{"compound": "AgInSe2", "space_group": "R-3m", "method": "r2SCAN meta-GGA", "a-axis lattice constant [Å]": 3.965, "lattice constant c [Å]": 19.89, "crystal density [g/cm3]": 7.002, "nearest-neighbor distance averaged over all atoms [Å]": 2.806, "shortest bond length from In to its first coordination sphere [Å]": 2.786, "longest In–neighbour distance in the first coordination sphere [Å]": 2.786, "experiment": "a = 3.947, c = 19.884 Å (α-NaFeO2 type, 300 K, high-pressure phase, metastable at 1 bar); AgInSe2 (chalcopyrite, I-42d): density 5.81 g/cm³ (X-ray)"}
{"compound": "Cu4Sn2Sr", "space_group": "I4/mcm", "system": "+2.4% biaxial strain parallel to (001)", "method": "r2SCAN meta-GGA", "a-axis lattice constant [Å]": 8.379, "lattice constant c [Å]": 7.659, "crystal density [g/cm3]": 7.154, "nearest-neighbor distance averaged over all atoms [Å]": 2.630, "shortest bond length from Sn to its first coordination sphere [Å]": 2.628, "longest Sn–neighbour distance in the first coordination sphere [Å]": 2.775, "experiment": "unstrained Cu4Sn2Sr (I4/mcm): a = 8.176, c = 7.799 Å (single crystal, diffraction)"}
{"compound": "As6Cu6Hf2Ta", "space_group": "P-31m", "method": "r2SCAN meta-GGA", "a-axis lattice constant [Å]": 6.727, "lattice constant c [Å]": 6.379, "crystal density [g/cm3]": 9.091, "nearest-neighbor distance averaged over all atoms [Å]": 2.455, "shortest bond length from As to its first coordination sphere [Å]": 2.390, "longest As–neighbour distance in the first coordination sphere [Å]": 2.730}
{"compound": "Co2Sc2Zr3", "space_group": "C2/m", "method": "r2SCAN meta-GGA", "a-axis lattice constant [Å]": 11.10, "unit cell dimension b [Å]": 3.319, "lattice constant c [Å]": 8.141, "crystal density [g/cm3]": 5.837, "nearest-neighbor distance averaged over all atoms [Å]": 2.587, "β (conventional cell) [°]": 114.1}